Simulation summary

PBE run on defect chalcopyrite mercury gallium selenide finished: mean atomic volume = 27.3 Å3/atom
PBEsol run on orthorhombic NiMgF4 [Cmmm] finished: mean atomic volume = 10.9 Å3/atom
PBEsol run on klockmannite CuSe [P63/mmc], +1% biaxial strain in the (0001) plane finished: mean atomic volume = 19.8 Å3/atom [experimental value: unstrained CuSe (P63/mmc): volume = 19.31 Å³/atom (diffraction)]
PBEsol run on orthorhombic Al4P2NSb [Pmm2] finished: mean atomic volume = 18.7 Å3/atom
PBE run on tetragonal Sc2YAlO6 [P4/mmm] finished: mean atomic volume = 13.1 Å3/atom
rigid-ion Morse (force field) run on B1 zinc oxide, -2% equibiaxial strain in (110) finished: mean atomic volume = 8.8 Å3/atom [experimental value: unstrained ZnO (P63mc): volume = 11.80 Å³/atom (diffraction)]
PBEsol run on rhombohedral Ga4Cl7 [R-3m] finished: mean atomic volume = 25.8 Å3/atom
PET-OMat-S (machine-learned potential) run on cubic PtCoMoTi [F-43m] (remark: not the ground state) finished: mean atomic volume = 14.2 Å3/atom
EDIP (force field) run on hexagonal diamond silicon finished: mean atomic volume = 20.0 Å3/atom [experimental value: Si (Fd-3m): volume = 20.02 Å³/atom (298 K, diffraction)]
PET-OMAD-S (machine-learned potential) run on monoclinic Sn5SbAs6 [Cm], +0.5% equibiaxial strain in (100) finished: mean atomic volume = 24.7 Å3/atom
PBE run on orthorhombic Ni2ZnO4 [Imma], under uniaxial strain of -1.5% in the [100] direction finished: mean atomic volume = 10.2 Å3/atom
PET-MAD-S 1.6 (machine-learned potential) run on trigonal InBAl2P4 [P3m1] finished: mean atomic volume = 19.5 Å3/atom
PET-OMat-S (machine-learned potential) run on rhombohedral ZnBeSeTe [R3m] finished: mean atomic volume = 23.4 Å3/atom
PET-OMat-S (machine-learned potential) run on AgSbSe2 [P4/mmm] finished: mean atomic volume = 24.1 Å3/atom
PET-OMat-S+D3(BJ) (machine-learned potential) run on ZrSnS4 [P3m1] finished: mean atomic volume = 22.4 Å3/atom
MACE-MPA-0 (machine-learned potential) run on monoclinic Pb3Se2Te [C2/c] finished: mean atomic volume = 32.0 Å3/atom